First-principles data

hybrid DFT (HSE06) gives cubic Y2O3 in Ia-3, no. 206 a computed band gap of 5.66 eV. When Y2O3 (Ia-3) is measured, the band gap is 5.6 eV (cubic).
M06-SX predicts that Ba3Fe2PbO9 in P-3m1, no. 164 (remark: not the ground state) has a computed band gap of 0.00 eV.
GW (G0W0@HSE06) gives C4H11NO2Se in Pmn21, no. 31 (on the lattice of C4H11NO2S) a computed band gap of 7.63 eV.
DFT (r2SCAN) predicts that Rh5Ni3 in Cmmm, no. 65 has a computed band gap of 0.00 eV.
TM predicts that sinoite (Si2N2O) (+2.4% shear strain between [100] and [001]) has a computed band gap of 5.07 eV.
DFT (r2SCAN) predicts that Hg8SSe7 in P3m1 has a computed band gap of 0.00 eV.
GW (G0W0@r²SCAN) predicts that dolomite CaMgC2O6 in R-3, no. 148 (+1.6% uniaxial strain along [11-20], other dimensions held) has a computed band gap of 8.67 eV.
B1WC gives AcCd2BiO6 in R3, no. 146 (R3 order with 50% unlike pairs) a computed band gap of 1.81 eV.
PBEsol+U gives AuScSe2 in P3m1, no. 156 (on the lattice of AgScSe2) a computed band gap of 0.54 eV.
SCAN0 gives C28H12F4N4O2S2 in P-1 a computed band gap of 1.49 eV.
hybrid DFT (HSE06) gives LiGe6 in Cmcm, no. 63 a computed band gap of 0.00 eV.
HSE06+D3(BJ) predicts that SeO3 in P-421c (at 4 GPa) has a computed band gap of 4.25 eV.
DFT (r2SCAN) predicts that Ca2Fe2Ge2N in C2/m, no. 12 has a computed band gap of 0.00 eV.
DD-RSH-CAM gives NaBiAg2Cl6 in R3 (at 6 GPa) a computed band gap of 5.16 eV.
GW (G0W0@HSE06) gives ordered PbS0.4Se0.4Te0.2 in C2/m, no. 12 a computed band gap of 0.86 eV.
hybrid DFT (HSE06) predicts that Sn2Ta2O7 in C2/m, no. 12 has a computed band gap of 2.64 eV.
hybrid DFT (HSE06) gives CuCdGe2As4 in I-4, no. 82 (+1.2% biaxial strain in the (001) plane) a computed band gap of 0.00 eV.
DFT (r2SCAN) gives Zr8Ir5RhCo2 in Cm a computed band gap of 0.00 eV.
WC gives Bi2TaVO8 in P2/c, no. 13 a computed band gap of 2.52 eV.
hybrid DFT (HSE06) predicts that UV2O6 in C2/m, no. 12 (remark: doubtful) has a computed band gap of 0.00 eV.
DFT-PBEsol gives Nb4C3P in R-3m, no. 166 a computed band gap of 0.00 eV.
hybrid DFT (HSE06) gives Ba2MgMnO6 in Fm-3m, no. 225 a computed band gap of 0.00 eV.
evGW@r²SCAN gives Ca2CdPBi in Cmc21, no. 36 (-0.75% uniaxial strain along [100]) a computed band gap of 1.19 eV.
hybrid DFT (HSE06) gives TlYbSe2 in P63/mmc, no. 194 (remark: 4f levels left out) a computed band gap of 1.50 eV.
DFT (r2SCAN) gives Sc2CrPt9 in P4/mmm, no. 123 a computed band gap of 0.00 eV.
PBEsol0 gives CuCd2GaS4 in I-42m, no. 121 a computed band gap of 2.48 eV.
DFT-PBEsol gives Na2AuCoO4 in Pm, no. 6 (+2% biaxial strain in the (100) plane) a computed band gap of 0.52 eV.
WC predicts that TiPt3Ag2 in Cmmm has a computed band gap of 0.00 eV.
hybrid DFT (HSE06) gives ordered Sr0.5Ca0.5CuAs in P-3m1, no. 164 (-0.75% uniaxial strain along [0001]) a computed band gap of 0.57 eV.
GW (G0W0@PBE) gives cubic Na3SbSe4 (at 6 GPa) a computed band gap of 1.70 eV.
DD-PBE0 gives Ba2OTe in P4/nmm, no. 129 a computed band gap of 2.92 eV. When it is measured, the optical gap is 2.93 eV (for light polarised perpendicular to c, at an unstated temperature, by optical absorption, on a thin flake of a single crystal).
optB88-vdW gives C14H24Pb2 in C2/m, no. 12 a computed band gap of 4.44 eV.